Simulation summary

Crystal	Symmetry	System	measured	Method	Result
hexagonal close-packed Ru	-	+2% (0001) biaxial strain, out-of-plane dimension fixed	-	CHGNet 0.3.0 (machine-learned potential)	lowest optical-branch frequency at the BZ center (negative for an imaginary mode) 105.5 1/cm
Mn	I4/mmm	-	Mn (I-43m): volume 12.20 Å³/atom (diffraction)	DFT (PBE)	V/N 11.5 Å³ per atom
Ta4OsFe2Ir	R-3m	-2.4% uniaxial deformation along [0001]	-	DFT (PBEsol)	cell parameter a 4.442 Å; length of lattice vector c 21.05 Å; ρ_calc 16.87 g/cm^3; average distance from each atom to its closest neighbor 2.622 Å; smallest first-neighbour distance of osmium 2.624 Å; longest Os–X distance (X = first-shell neighbor) 2.701 Å
WMoS3Se	P3m1	at 2 GPa	-	rev-vdW-DF2	theoretical Eg (direct) 1.629 eV